Al2Ge2La [No. 164] was studied in PBEsol, where its magnetization M equals 0.00 Bohr magnetons per atom. F6TaTl [No. 132] was studied in HSE06, where its calculated band-gap energy equals 6.09 eV. MnGeO4 [I41md] was studied in r2SCAN+U, where its largest site-resolved magnetic moment equals 2.56 μB, its net magnetization equals 0.00 T and its energy gain of the FM state over the most stable alternative spin configuration equals -12 meV per magnetic atom. Within r2SCAN, CsNa2 [I4/mcm] is found to have a volume per atom of 63.1 Å^3/atom. TiNb2Au [Ama2] was studied in r2SCAN, where its volume per atom equals 17.3 Å^3/atom. Br3HgLu [No. 221] was studied in r2SCAN, where its formation energy equals -1.50 eV per atom. Within r2SCAN, Be2Co3Nb3P [No. 189] is found to have a largest site-resolved magnetic moment of 0.08 μB, a net magnetization of 0.02 T, a magnitude of the spin polarisation of the Fermi-level density of states of 8 % and an energy gain of the FM state over the most stable alternative spin configuration of 0.0 meV per magnetic atom. Within r2SCAN, pyrite-type nickel diarsenide [No. 205] is found to have a volume per atom of 15.8 Å^3/atom. Experimentally, NiAs2 (Pa-3) has a volume of 16.01 Å³/atom (diffraction). Br2HY [No. 194] was studied in PBE, where its volumetric mass density equals 4.03 g/cc, its formation energy with respect to competing phases equals -34 meV/atom and its E_coh per atom equals 3.85 eV per atom. Within r2SCAN+rVV10, PbCl2-type stannous chloride is found to have a volume per atom of 26.9 Å^3/atom. Experiment gives SnCl2 (Pnma) a volume of 26.49 Å³/atom (diffraction). BaCoN [Pnma] was studied in r2SCAN, where its magnetization M equals 0.00 Bohr magnetons per atom. NiP2Rb2 [No. 51] was studied in r2SCAN, where its volumetric mass density equals 3.27 g/cc, its formation energy with respect to competing phases equals 50 meV/atom and its E_coh per atom equals 3.10 eV per atom. Within r2SCAN, HfIrPd2 [No. 123] is found to have a volumetric mass density of 15.52 g/cc, a formation energy with respect to competing phases of 81 meV/atom, an E_coh per atom of 6.21 eV per atom and a DOS(E_F) of 0.72 per eV per atom. Ag2Cl13Ga3 [No. 8] was studied in r2SCAN+rVV10, where its largest site-resolved magnetic moment equals 0.38 μB, its net magnetization equals 0.00 T and its energy gain of the FM state over the most stable alternative spin configuration equals -1.5 meV per magnetic atom. Within r2SCAN+rVV10, CoRh2Se4 [No. 227] is found to have a formation energy of -0.47 eV per atom. Within r2SCAN, FeGaMgTe4 [No. 6] is found to have a magnetization M of 0.00 Bohr magnetons per atom. Within r2SCAN+rVV10, NaTe [No. 136] is found to have a calculated minimum direct band gap of 1.61 eV. Within r2SCAN, WNiP2 [P63/mmc] is found to have a magnetization M of 0.00 Bohr magnetons per atom. HgK2O2 [No. 139] was studied in HSE06, where its formation energy equals -1.05 eV per atom. Ba2Br3I3Sr [No. 174] was studied in HSE06, where its calculated band-gap energy equals 4.51 eV. Within r2SCAN, lithium orthotitanate [No. 88] is found to have a formation energy of -2.48 eV per atom. molybdenum triiodide [No. 148] was studied in r2SCAN+U+rVV10, where its volumetric mass density equals 5.40 g/cc. Within r2SCAN+rVV10, KSiF5·H2O [No. 67] is found to have a formation energy of -2.75 eV per atom. Within r2SCAN, AgSr2CuO4 [P4/mmm] is found to have a formation energy of -1.81 eV per atom.